* RbGaBiH in P3m1, no. 156: r2SCAN (remark: doubtful: the gap is so narrow that the bands may be crossed or inverted) computed E$_{g}$ 0.08 eV
* YRu$_{2}$GeAs in I4mm, no. 107: LDA electronic density of states near the Fermi level (within about 0.2 eV) 0.367 states/eV per atom
* TmBi$_{2}$O$_{4}$Br in P4/mmm, no. 123, ε$_{biax}$ = -0.75% in the (001) plane: PBEsol cell parameter a 3.816 Å, lattice constant c 9.159 Å, ρ 9.097 g/cc, average nearest-neighbour interatomic distance 2.385 Å, minimum first-shell distance around O 2.221 Å, maximum distance from O to its first-shell neighbors 2.345 Å [expt.: unstrained TmBi2O4Br (P4/mmm): a = 3.853, c = 9.137 Å (diffraction)]
* BeCd$_{3}$SeTe$_{3}$ in Cm, no. 8: r2SCAN effective mass of electrons 0.14 m_0
* ordered Mg$_{0.5}$Zn$_{0.5}$O in I4$_{1}$/amd, no. 141, ε$_{biax}$ = -2.25% in the (001) plane: PBEsol computed lowest direct bandgap 3.146 eV [expt.: Mg0.5Zn0.5O (alloy, P63mc): band gap = 4.5 eV (film)]
* rock-salt ZnO in Fm-3m, +0.75% uniaxial strain along [001]: HSE06 computed lowest direct bandgap 3.812 eV [expt.: unstrained ZnO (hexagonal, P63mc): band gap = 3.3 eV]
* CaInAlSe4 in I-4: PBEsol lowest optical phonon frequency at Γ (imaginary shown as negative) 64.67 1/cm, mean high-frequency relative permittivity 6.327, polarization-averaged long-wavelength refractive index 2.515, linear birefringence (e-ray index minus o-ray index) -0.124
* CuAuIn in Imma, no. 74: HSE06 computed E$_{g}$ 0.00 eV
* BaTiNb$_{2}$O$_{8}$ in P-3m1, no. 164, -1.5% axial strain in the [11-20] direction: DD-r²SCANH computed E$_{g}$ 5.67 eV
* In$_{6}$P$_{3}$AsSb$_{2}$ in P3m1, no. 156: SG4 (remark: without LO-TO splitting) highest-frequency Γ mode without LO–TO splitting 309 1/cm
* rubidium tetrachlorozincate (Rb$_{2}$ZnCl$_{4}$) in I4/mmm, no. 139: r2SCAN lowest optical phonon frequency at Γ (imaginary shown as negative) 57.64 1/cm
* CaAg$_{2}$Sn in Fm-3m, no. 225: HSE06 computed E$_{g}$ 0.00 eV